r²SCAN+rVV10 gives MnAu5 [Cmmm] a formation energy of -0.2 eV/atom. DFT-HSE06 gives tetragonal YZn$_{2}$Ge [P4/mmm] (+2.4% (001) biaxial strain) a density of states within about 0.2 eV of the Fermi level of 0.242 states/eV per atom, a mean Fermi velocity of 10.51 10⁵ m/s, an energy relative to the unstrained cell of 12.30 meV/atom and a mean in-plane stress, positive in tension of 4.129 GPa. DFT-PBEsol predicts that rhombohedral La$_{2}$TeS [R3m] has a bulk modulus of 72 GPa. PET-OMat-S (machine-learned potential) gives monoclinic Ba$_{3}$In$_{2}$As$_{3}$P [C2] (remark: without LO-TO splitting) a highest zone-center phonon frequency of 275 cm-1. PET-OMAD-S (machine-learned potential) predicts that cubic Zr$_{3}$Ag [Pm-3n] has a volume of 21 Å³/atom. As measured, Zr3Ag (P4/mmm) has a volume of 20.78 Å³/atom (diffraction). DFT-HSE06 predicts that tetragonal HfPbO$_{4}$ [I4$_{1}$md] (remark: doubtful: the cell and its end members may not have kept one structure) has an energy of mixing from PbO2 and HfO2 in the P42/mnm structure of 33.60 meV/atom. PET-OMat-S (machine-learned potential) gives orthorhombic TiAgZnGa [Pmmm] a shear modulus (Hill average) of 34.06 GPa, a Young's modulus (Hill average) of 91.78 GPa, a Poisson's ratio (Hill average) of 0.347, a longitudinal speed of sound in a polycrystal of 4.417 km/s, a transverse speed of sound in a polycrystal of 2.137 km/s and an elastic Debye temperature of 282.7 K. PBEsol+DMFT gives monoclinic CoPt$_{3}$ [C2/m] (+1.2% (001) biaxial strain) a largest lasting moment of a d shell in the paramagnet of 1.740 μB, a largest instantaneous moment of a d shell of 1.961 μB and a mass enhancement of the quasiparticles of 3.392. DFT-PBEsol gives CaLaLiS3 [C2/m] (remark: without LO-TO splitting) a highest zone-center phonon frequency of 393 cm-1. PET-MAD-S 1.6 (machine-learned potential) predicts that monoclinic MgP$_{4}$ [P2$_{1}$/c] (at a pressure of 10 GPa) has a volume of 18 Å³/atom. When MgP4 (P21/c) at ambient pressure is measured, the volume is 19.46 Å³/atom (diffraction). PET-OMAD-S (machine-learned potential) gives trigonal Al$_{3}$PBi$_{2}$ [P3m1] a bulk modulus of 50 GPa. DFT-PBEsol predicts that rhombohedral Sc$_{2}$Rh$_{3}$In$_{2}$ [R-3m] (remark: without LO-TO splitting) has a highest zone-center phonon frequency of 236 cm-1.